We ran r2SCAN+SOC on an isolated sheet of PbSeO3 (-1.5% biaxial strain in its plane) and found that its directionally averaged hole effective mass (harmonic mean) is 2.057 m₀, its ΔE vs. the undeformed cell is 1.667 meV/atom and its avg. in-plane σ_2D (tension > 0) is -0.458 N/m. We ran PBE on SiGe [R-3m] and found that its C33 is 163.0 GPa and its C44 is 49.21 GPa. We ran r2SCAN on Pb [I4_1/amd, No. 141] and found that its volume is 32.1 Å³ per atom. Experimentally, Pb (Fm-3m) has a volume of 30.32 Å³/atom (diffraction). We ran PBE+U on FeCrVO6 [P42nm] and found that its ΔE_f is -2.00 eV atom⁻¹. We ran r2SCAN on PtCu5 [P-3m1] and found that its calculated band-gap energy is 0.00 eV. When rock salt KCl is calculated with r2SCAN+D3(BJ), the Hill-averaged Poisson ratio is 0.282, the longitudinal acoustic velocity (polycrystalline average) is 4.207 km/s, the transverse wave speed c_T in a polycrystalline solid is 2.320 km/s and the elastic-constant Debye temperature T_D is 248.0 K. In experiments on it, the Poisson's ratio is 0.279 (295 K, Voigt-Reuss-Hill average of measured elastic constants), the longitudinal speed of sound is 3.929 km/s (rock salt, single crystal, 298 K, Hill average of single-crystal elastic constants, ultrasonic pulse), the transverse speed of sound is 2.187 km/s (rock salt, 295 K, Hill average from single-crystal elastic constants, ultrasonic pulse) and the Debye temperature is 233 K (from elastic constants at 0 K). When RbKCa2F6 [Fm-3m, No. 225] is calculated with vdW-DF2, the volume is 18.5 Å³ per atom. When La2CdSnO6 [P2_1/c, No. 14] (+3.6% shear strain between [100] and [010]) is calculated with PBEsol (remark: doubtful), the directionally averaged hole effective mass (harmonic mean) is 1.039 m₀. We ran r2SCAN+rVV10 on MgCdCu2O4 [P4mm, No. 99] (at 2.5 GPa) and found that its calculated band-gap energy is 0.00 eV. When Mn2CoNi [Pmmm] (-2% biaxial strain in the (001) plane) is calculated with PBEsol, the volume is 10.3 Å³ per atom. When MnFeCo [Fmm2, No. 42] is calculated with PBE, the ΔE_f is 0.04 eV atom⁻¹. We ran PBEsol on HfGeSi2O8 [Immm, No. 71] (on the lattice of HfSnSi2O8) and found that its m_e* is 0.31 m₀. We ran PET-OMat-S (machine-learned potential) on Pd4GeSi3 [Pm, No. 6] (remark: without LO-TO splitting) and found that its highest phonon wavenumber at q = 0 (without LO–TO splitting) is 352 cm-1. When TaN [Fm-3m, No. 225] (on the lattice of ZrN) is calculated with PBE+SOC, the DOS within ~0.2 eV of E_F is 0.475 states/eV per atom. When LiBiTe2 [R3m, No. 160] is calculated with PBEsol, the ΔE_f is -0.32 eV atom⁻¹. We ran PBEsol on an isolated sheet of VS2 and found that its lowest zone-center optical phonon frequency (negative if imaginary) is 248.8 cm-1.